Calculated properties

Task: estimate the HSE06 hybrid DFT result for the (001) surface of CsHg2GaSe4 [I222] (13.7 Å film).
Answer: theoretical direct band gap 2.556 eV

Q: What does r2SCAN meta-GGA give for Hf3ZrN [Pm-3m]?
A: The density of states N(E) averaged over approximately E_F ± 0.4 eV is 0.803 states/eV per atom.

Task: estimate the DFT (PBEsol) result for a neutral tantalum-site vacancy (V_{Ta}) (site 1 of 2) in trigonal Zr3Ta2AlC2 [P3m1, trigonal] (32-site supercell, all Δμ = 0 relative to the elemental phases).
Answer: formation enthalpy 3.7 eV

Q: What does r2SCAN meta-GGA give for orthorhombic Cu8Au [Immm, orthorhombic]?
A: The density of states N(E) averaged over approximately E_F ± 0.4 eV is 0.277 states/eV per atom.

Task: estimate the DFT (PBEsol) result for Ca3Cu4Ga4 [I-43m].
Answer: lowest q = 0 optical phonon frequency ν_opt (minus sign if imaginary) 79.68 cm^-1

Task: estimate the SevenNet-l3i5 (machine-learned potential) result for antimony-site sulfur (S_{Sb}) (site 3 of 3) in orthorhombic Ga7AsSb6 [Imm2, orthorhombic] (1 of 12 replaced).
Answer: energy of substitution -0.3 eV

Q: What does rev-vdW-DF2 give for cubic Bi2Pd [Pa-3, cubic]?
A: The density of states N(E) averaged over approximately E_F ± 0.4 eV is 0.453 states/eV per atom.

Q: What does r2SCAN meta-GGA give for bromine-site tellurium (Te_{Br}) in tetragonal Cs2TaBrI5 [I4mm, tetragonal] (1 of 4 replaced)?
A: The lattice constant a is 8.230 Å, the length of lattice vector c is 11.50 Å, the average distance from the dopant site to its nearest neighbor is 2.546 Å and the volumetric strain based on volume per atom is 0.723 %.

Q: What does HSE06 hybrid DFT give for the (11-20) surface of KYO2 [P63/mmc] (6.9 Å film)?
A: The avg. NN distance r_NN is 2.257 Å, the film thickness measured between the outermost atomic centers is 6.601 Å and the min. internuclear distance is 2.103 Å.

Task: estimate the r2SCAN+SOC result for a neutral Mg vacancy in MgSn3 [I4/mmm] (32-atom cell).
Answer: density of states N(E) averaged over approximately E_F ± 0.4 eV 0.490 states/eV per atom

Experiment gives KZnSb (P63/mmc) a volume of 31.24 Å³/atom (diffraction).
Q: What does PET-OMat-S (machine-learned potential) give for hexagonal KZnSb [P-6m2, hexagonal]?
A: The V/N is 33 Å3/atom.

Q: What does r2SCAN meta-GGA give for Ti3VO8 [Immm]?
A: The theoretical band gap is 0.3 eV.

Q: What does TASK give for trigonal SiBiTe3 [P-31m, trigonal]?
A: The harmonic average of the effective mass of holes over crystal directions is 0.907 mₑ.

Task: estimate the DFT (PBEsol) result for a (100) film of Mg3Pt7 (slab thickness ca. 14 Å, Miller indices {110} in the underlying cubic lattice, In substitution at the outermost Mg positions).
Answer: avg. NN distance r_NN 2.706 Å, thickness t measured between outermost atomic centres 12.72 Å and shortest interatomic distance between a substituted site and the remainder of the film 2.779 Å

Q: What does SevenNet-0 (machine-learned potential) give for Ir6Zn3Al2Ga [Cmmm]?
A: The V/N is 14 Å3/atom.

Q: What does rSCAN give for orthorhombic BeHg3Se2Te2 [Pmm2, orthorhombic]?
A: The theoretical energy separation between the highest filled and lowest empty states is 0.000 eV.

Q: What does HSE06 hybrid DFT give for a (110)-oriented surface of monoclinic RuAsSe [P21/c, monoclinic] (film thickness 8.2 Å)?
A: The theoretical direct band gap is 0.851 eV.

Task: estimate the TASK result for the (110) surface of CrIr [P4/mmm] (9.3 Å film) (remark: doubtful: the cells may be in different spin or electronic states, so their differences needn't come from the stated change).
Answer: total magnetic moment per atom 1.6 μB per atom

Task: estimate the r2SCAN meta-GGA result for a (110)-oriented surface of GdCrO4 zircon (film thickness 7.6 Å).
Answer: total magnetic moment per atom 1.3 μB per atom

Q: What does DFT (PBEsol) give for a neutral Zr interstitial in Zr2TiRh3 [Immm] (36-atom cell)?
A: The density of states N(E) averaged over approximately E_F ± 0.4 eV is 0.658 states/eV per atom.

Q: What does rVV10 give for a sheet of rhombohedral UO2F2 [R-3m, rhombohedral] (2 ML)?
A: The electron affinity is 6.8 eV.

Q: What does HSE06 hybrid DFT give for titanium-site bismuth (Bi_{Ti}) in rhombohedral SnB2TiO6 [R-3, rhombohedral] (1 of 4 replaced)?
A: The ⟨d_NN⟩ (dopant site, 6-fold coordination) is 2.394 Å.

Q: What does HSE06 hybrid DFT give for gallium-site germanium (Ge_{Ga}) in tetragonal GaAl2BN4 [I-4, tetragonal] (1 of 5 replaced) (remark: doubtful)?
A: The total spin magnetic moment of the cell is 0.000 Bohr magnetons and the largest local spin magnetic moment μ_spin is 0.000 Bohr magnetons.

Task: estimate the DFT-LDA result for a (010)-oriented surface of orthorhombic MgCdHgS3 [Imm2, orthorhombic] (film thickness 10.3 Å).
Answer: E_vac − E_VBM 6.0 eV